DFT results

- V$_{12}$CoSi$_3$ in Pmmm: r²SCAN unscreened plasma energy of free electrons 2.35 eV, least unscreened plasma energy over polarisations 2.16 eV, lowest plasmon 20.10 eV, plasmonic quality −ε1/ε2 at 633 nm 0.20, sunlight absorbed by an opaque piece 35 %, daylight through a 10 nm film 15 %
- La$_2$Pd$_3$ZnGe$_4$ in P$\bar{4}$m2: r²SCAN unscreened plasma energy of free electrons 4.60 eV, least unscreened plasma energy over polarisations 3.20 eV, lowest plasmon 13.42 eV, sunlight absorbed by an opaque piece 43 %, daylight through a 10 nm film 30 %, width of hyperbolic range 0.00 eV
- LaGa$_2$Al$_2$ in P4/nmm: r²SCAN unscreened plasma energy of free electrons 4.43 eV, least unscreened plasma energy over polarisations 3.95 eV, lowest plasmon 13.53 eV, plasmonic quality −ε1/ε2 at 633 nm 0.14, sunlight absorbed by an opaque piece 35 %, daylight through a 10 nm film 17 %
- Ca$_3$Zn$_2$ in P4$_2$/mnm: r²SCAN unscreened plasma energy of free electrons 2.39 eV, least unscreened plasma energy over polarisations 2.14 eV, lowest plasmon 10.50 eV, plasmonic quality −ε1/ε2 at 633 nm 1.6, sunlight absorbed by an opaque piece 27 %, daylight through a 10 nm film 48 %
- EuNi$_2$P$_2$ in I4/mmm: r²SCAN unscreened plasma energy of free electrons 3.57 eV, least unscreened plasma energy over polarisations 3.32 eV, lowest plasmon 17.62 eV, sunlight absorbed by an opaque piece 47 %, daylight through a 10 nm film 34 %, width of hyperbolic range 0.00 eV; vs expt.: plasma energy 3.9 eV (single crystal, infrared reflectivity)
- CaZn$_{10}$In in Pmmm: r²SCAN unscreened plasma energy of free electrons 6.47 eV, least unscreened plasma energy over polarisations 5.89 eV, lowest plasmon 11.68 eV, plasmonic quality −ε1/ε2 at 633 nm 0.91, sunlight absorbed by an opaque piece 22 %, daylight through a 10 nm film 16 %
- LaHfCu$_{10}$ in Pmmm: r²SCAN unscreened plasma energy of free electrons 4.59 eV, least unscreened plasma energy over polarisations 3.76 eV, lowest plasmon 12.09 eV, plasmonic quality −ε1/ε2 at 633 nm 0.49, sunlight absorbed by an opaque piece 33 %, daylight through a 10 nm film 35 %
- Li$_2$Ta$_3$N$_5$ in C2/m: r²SCAN unscreened plasma energy of free electrons 3.73 eV, least unscreened plasma energy over polarisations 2.58 eV, lowest plasmon 1.76 eV, width of clear window above plasmon 0.00 eV, sunlight absorbed by an opaque piece 52 %, daylight through a 10 nm film 60 %
- Tb2OsB6 in Pbam: r²SCAN unscreened plasma energy of free electrons 1.68 eV, least unscreened plasma energy over polarisations 1.24 eV, lowest plasmon 19.90 eV, sunlight absorbed by an opaque piece 56 %, daylight through a 10 nm film 27 %, width of hyperbolic range 0.00 eV
- LaCu2Ge2 in P4/nmm: r²SCAN unscreened plasma energy of free electrons 4.54 eV, least unscreened plasma energy over polarisations 3.83 eV, lowest plasmon 14.58 eV, sunlight absorbed by an opaque piece 42 %, daylight through a 10 nm film 27 %, width of hyperbolic range 0.00 eV
- Ti$_2$Zn$_3$Ga in Pmm2: r²SCAN unscreened plasma energy of free electrons 3.10 eV, least unscreened plasma energy over polarisations 2.32 eV, lowest plasmon 15.46 eV, sunlight absorbed by an opaque piece 48 %, daylight through a 10 nm film 32 %, width of hyperbolic range 0.00 eV
- PrSn$_3$ in Pm$\bar{3}$m: r²SCAN unscreened plasma energy of free electrons 7.30 eV, lowest plasmon 13.68 eV, plasmonic quality −ε1/ε2 at 633 nm 0.85, sunlight absorbed by an opaque piece 24 %, daylight through a 10 nm film 17 %, mean interband ε2 from 800 to 2500 nm 44